Calculated properties

CaGaSiH [P3m1, no. 156] was studied in DFT (PBEsol), where its atomic volume equals 16.4 Å³/atom. Measurements on it find a volume of 17.26 Å³/atom (diffraction). Within GFN1-xTB (tight binding), epsilon-Ti2N [P42/mnm, no. 136] (+0.8% uniaxial strain along [110]) is found to have an atomic volume of 12.3 Å³/atom. Experimentally, unstrained Ti2N (P42/mnm) has a volume of 12.37 Å³/atom (diffraction). Within r2SCAN meta-GGA, NaNO2 [Imm2, no. 44] (-1% biaxial strain in the (010) plane) is found to have an atomic volume of 12.6 Å³/atom. Experiment gives unstrained NaNO2 (Imm2) a volume of 13.92 Å³/atom (diffraction). wurtzite ZnO [P63mc] was studied in DFT (PBE), where its atomic volume equals 12.3 Å³/atom. In the lab, it shows a volume of 11.90 Å³/atom (293 K, diffraction).